First-principles data

Crystal & Space group & Theory & Theoretical E_gap [eV] & observed \\
\hline
Sc3AlO & Pm-3m, No. 221 & r2SCAN & 0.0 & - \\
ordered ZnTe0.25Se0.75 & I-42m, No. 121 & HSE06 & 2.2 & - \\
lautite (CuAsS) & - & r2SCAN & 0.0 & - \\
Cu2ZnSiTe4 & I-4 & HSE06 & 1.3 & Cu2ZnSiTe4 (tetragonal, I-42m): band gap = 1.47 eV \\
ScAlB3 & Cmcm & r2SCAN & 0.0 & - \\
TlUO2(HSeO3)(SeO3) & P21/c & HSE06 & 3.9 & - \\
Ag3Pb2Cl7 & Cmc21 & HSE06 & 3.7 & - \\
ZrTi2N4 & Cmcm, No. 63 & HSE06 & 0.0 & - \\
Mg2InPN4 & Pmn21 & DD-r²SCANH with spin-orbit coupling & 3.9 & - \\
Ca3Al2O6 & R3, No. 146 & r2SCAN & 4.2 & - \\
IOF3 & P2_12_12_1, No. 19 & HSE06 & 4.9 & - \\
Sc4Rh7Ge6 & Im-3m, No. 229 & r2SCAN & 0.0 & - \\
Gd3InO6 & R-3, No. 148 & HSE06 & 5.0 & - \\
MgTeO4 & Pbcn & G0W0 with spin-orbit coupling & 5.0 & - \\
SrCo2B2 & I4/mmm, No. 139 & r2SCAN & 0.0 & - \\
BaHfS3 & P6_3/mmc, No. 194 & r²SCAN+rVV10 & 0.4 & - \\
BaMg5As4 & P-3m1, No. 164 & HSE06 & 1.4 & - \\
CsZnTiOF5 & Imma, No. 74 & r²SCAN+rVV10 & 3.7 & - \\
InSnO2 & R-3m, No. 166 & r2SCAN & 0.0 & - \\
Rb2TeS4 & P2_1/c, No. 14 & HSE06 & 2.5 & - \\
BaSn3O4 & P-62c, No. 190 & G0W0 with spin-orbit coupling & 3.1 & - \\
BaMnTeO6 & P312 & HSE06 & 3.9 & - \\
Cu2MgSnTe4 & I-42m, No. 121 & HSE06 & 0.9 & - \\
Ca3Pt4Al7 & C2/m, No. 12 & r2SCAN & 0.0 & - \\
ordered Sn0.125Ge0.875Te & R3m, No. 160 & r²SCAN+rVV10 & 0.4 & - \\
BaGa2Sb2O7 & R32 & HSE06 & 4.3 & - \\
CsAg(NO3)2 & C2/m, No. 12 & HSE06 & 4.5 & - \\
Ca2ScSbO6 & P2_1/c, No. 14 & G0W0 with spin-orbit coupling & 6.7 & - \\
Cu2ScTe3 & C2/m, No. 12 & HSE06 & 0.0 & - \\
ordered Cd0.8Zn0.2Te & R3m, No. 160 & DD-RSH-CAM with spin-orbit coupling & 1.7 & Cd0.8Zn0.2Te (alloy, F-43m): band gap = 1.57 eV (300 K, optical transmission cut-on) \\
La5Si3O13 & P6_3/m, No. 176 & r²SCAN0 & 1.6 & - \\
Cd4In2O7 & P6_3/mmc, No. 194 & HSE06 & 1.4 & - \\